| formula | space group | case | lab value | method | calculated Eg (direct) [eV] |
|---|---|---|---|---|---|
| CuPt-ordered GaAlAs2 | R3m | - | - | evGW0@r2SCAN | 2.012 |
| SnZnSeTe | Pmn21 | - | - | HSE06 hybrid DFT | 1.361 |
| Rb4HIBr2 | P2/m | - | - | r2SCAN+rVV10 | 3.880 |
| LiIrS2 | R-3m | - | - | HSE06 hybrid DFT | 2.287 |
| CuI (copper(I) iodide) | Cmme | - | CuI (F-43m): band gap = 2.95 eV (298 K) | rVV10 | 1.460 |
| Fr2TlInI6 | Fm-3m | on the lattice of Fr2TlInBr6 | - | HSE06 hybrid DFT | 1.888 |
| Cs2PdSe2 | Immm | - | - | r2SCAN meta-GGA | 1.513 |
| GaPS2Se2 | P1 | on the lattice of AlPS2Se2 | - | HSE06 hybrid DFT | 3.365 |
| Y3Sc2GaN6 | P4/mmm | on the lattice of Y3Sc2InN6 | - | HSE06 hybrid DFT | 1.238 |
| Tl2ICl | Amm2 | - | - | optB88-vdW | 1.710 |
| Rb3Ag2AuCl6 | C2/m | - | - | BEEF-vdW | 3.372 |
| BaSnF6 (barium hexafluorostannate) | R-3m | +2% uniaxial strain along [11-20] | - | DD-RSH-CAM+SOC | 11.88 |
| AlN (aluminum nitride) | F-43m | +2.4% shear strain between [001] and [110] | AlN (F-43m): smallest direct gap = 5.93 eV (film, spectroscopic ellipsometry) | mBJ | 5.234 |
| LaSeO3F | P-1 | -3% uniaxial strain along [001] | - | mBEEF | 4.959 |
| B3PAsSb | Cm | -0.8% uniaxial strain along [100] | - | DFT-LDA | 1.066 |
| Cd3Sn2ZnO6 | C2 | - | - | DD-RSH-CAM | 2.764 |